DFT results

crystal, space group, case, expt., functional, remark, result
LiOH, Ama2, -, LiOH (P4/nmm): density = 1430 kg/m³, HSE06, -, unit-cell parameter a 5.078 Å; lattice constant b 4.281 Å; unit-cell parameter c 4.261 Å; crystallographic density D_x 1.717 g/cc; mean NN distance 1.303 Å; average O nearest-neighbor distance 0.970 Å
In2 N1 P1, "P3m1, no. 156", "Ge replacing In (site 2 of 6), 1 in 18", -, r²SCAN, -, unit-cell parameter a 3.839 Å; unit-cell parameter c 18.97 Å; mean shortest interatomic distance from the doping site 1.885 Å; per-atom volume change ΔV/V_0 -0.813 %
Al1 N1 Ti2, "P6_3/mmc, no. 194", "Cr replacing Ti, 1 in 16", -, r²SCAN, -, unit-cell parameter a 2.967 Å; unit-cell parameter c 13.61 Å; mean dopant-site bond length (CN = 3) 2.073 Å; per-atom volume change ΔV/V_0 -0.799 %
Hf2NiSi3, Fmmm, -, -, r²SCAN, -, unit-cell parameter a 7.249 Å; lattice constant b 7.665 Å; unit-cell parameter c 13.28 Å
As1 K1 Li2, "Pmmn, no. 59", -, "a = 4.458, b = 6.715, c = 6.27 Å (on the paper's own axes)", PBEsol, -, unit-cell parameter a 4.453 Å; lattice constant b 6.572 Å; unit-cell parameter c 6.292 Å; crystallographic density D_x 2.307 g/cc; mean NN distance 2.803 Å; As–neighbour distance averaged over the 6 closest atoms 2.615 Å
Ca2Al2O5, Ima2, "Ce substituting for Ca, 1 in 8", -, PBEsol, -, unit-cell parameter a 14.46 Å; lattice constant b 5.395 Å; unit-cell parameter c 5.254 Å; mean dopant-site bond length (CN = 7) 2.492 Å; per-atom volume change ΔV/V_0 1.377 %
C2 N2 Nb1 Ta3, "Pmm2, no. 25", -, -, r²SCAN, -, unit-cell parameter a 2.872 Å; lattice constant b 2.994 Å; unit-cell parameter c 10.36 Å; crystallographic density D_x 12.82 g/cc; mean NN distance 2.231 Å; Nb–neighbour distance averaged over the 6 closest atoms 2.263 Å
Ni7 Pd3, "C2/m, no. 12", -, -, PBEsol, -, unit-cell parameter a 13.01 Å; lattice constant b 3.619 Å; unit-cell parameter c 5.100 Å; crystallographic density D_x 10.31 g/cc; mean NN distance 2.508 Å; angle between the a and c axes of the conventional cell 101.8 °
P1 Sc1 Se1, "P4/nmm, no. 129", -, -, PBEsol, -, unit-cell parameter a 3.560 Å; unit-cell parameter c 8.248 Å
Hf2 Ru1 Si2, "C2/m, no. 12", -, -, r²SCAN, -, unit-cell parameter a 9.918 Å; lattice constant b 3.994 Å; unit-cell parameter c 9.424 Å
Zr6N5, C2/m, "C substituting for N (site 1 of 3), 1 in 15", -, r²SCAN, -, unit-cell parameter a 5.641 Å; lattice constant b 9.759 Å; unit-cell parameter c 5.636 Å; mean dopant-site bond length (CN = 6) 2.287 Å; per-atom volume change ΔV/V_0 0.543 %
Al1 O4 W1, "Cmmm, no. 65", -, -, r²SCAN, -, unit-cell parameter a 6.333 Å; lattice constant b 6.636 Å; unit-cell parameter c 2.827 Å
Ag3 Pt3 Te8, "R-3m, no. 166", "P replacing Te (next to 1 Ag and 3 Pt), 1 in 16", -, r²SCAN, -, unit-cell parameter a 8.072 Å; unit-cell parameter c 20.06 Å; mean dopant-site bond length (CN = 4) 2.480 Å; per-atom volume change ΔV/V_0 -2.385 %
inverse Heusler Fe2CoGe, -, "Ga replacing Co, 1 in 8", -, PBEsol, -, unit-cell parameter a 5.660 Å; mean dopant-site bond length (CN = 8) 2.516 Å; per-atom volume change ΔV/V_0 1.692 %
TaSn3S8, P2/m, -, -, r2SCAN+D3(BJ), -, unit-cell parameter a 6.402 Å; lattice constant b 3.602 Å; unit-cell parameter c 11.71 Å
Al3 N5 Sc2, "Imm2, no. 44", "S replacing N (next to 4 Al), 1 in 25", -, r²SCAN, -, unit-cell parameter a 3.239 Å; lattice constant b 16.66 Å; unit-cell parameter c 4.524 Å; mean dopant-site bond length (CN = 4) 2.275 Å; per-atom volume change ΔV/V_0 2.740 %
Mg1 Sc1 Y2, "P4mm, no. 99", -, -, r²SCAN, -, unit-cell parameter a 3.613 Å; unit-cell parameter c 8.732 Å; crystallographic density D_x 3.598 g/cc; mean NN distance 3.231 Å; shortest nearest-neighbor distance 3.093 Å
Ir3 Mg1 Zr2, "P4/mmm, no. 123", "Ru replacing Ir (next to 6 Ir, 4 Mg and 4 Zr), 1 in 12", -, r²SCAN, -, unit-cell parameter a 3.307 Å; unit-cell parameter c 9.311 Å; mean dopant-site bond length (CN = 14) 2.978 Å; per-atom volume change ΔV/V_0 -0.242 %
2H-CuAlO2, "P6_3/mmc, no. 194", "In replacing Al, 1 in 18", -, r²SCAN, -, unit-cell parameter a 2.873 Å; unit-cell parameter c 11.31 Å; mean dopant-site bond length (CN = 6) 2.102 Å; per-atom volume change ΔV/V_0 2.077 %
Fe1 Pt4, "I4/m, no. 87", -, -, r²SCAN, -, unit-cell parameter a 6.154 Å; unit-cell parameter c 3.920 Å; crystallographic density D_x 18.71 g/cc; mean NN distance 2.724 Å; Pt–neighbour distance averaged over the 12 closest atoms 2.761 Å
Bi1 Na2 Sb1 Te4, "P2/m, no. 10", "Pb replacing Sb, 1 in 4", -, r²SCAN, -, unit-cell parameter a 7.697 Å; lattice constant b 4.444 Å; unit-cell parameter c 8.033 Å; mean dopant-site bond length (CN = 6) 3.235 Å; per-atom volume change ΔV/V_0 0.357 %
Ga2 In6 Sr1, "P4/mmm, no. 123", "Tl replacing Ga, 1 in 8", -, r²SCAN, -, unit-cell parameter a 4.569 Å; unit-cell parameter c 11.20 Å; mean shortest interatomic distance from the doping site 2.739 Å; per-atom volume change ΔV/V_0 1.638 %
B2 Fe1 In1 O6, "R-3, no. 148", "Pb replacing In, 1 in 4", -, r²SCAN, not the ground state, unit-cell parameter a 4.765 Å; unit-cell parameter c 15.18 Å; mean dopant-site bond length (CN = 6) 2.314 Å; per-atom volume change ΔV/V_0 2.266 %
GeSi3C3Sn, Amm2, -, -, r²SCAN, -, unit-cell parameter a 3.337 Å; lattice constant b 6.883 Å; unit-cell parameter c 9.761 Å; crystallographic density D_x 4.616 g/cc; mean NN distance 1.974 Å; shortest nearest-neighbor distance 1.884 Å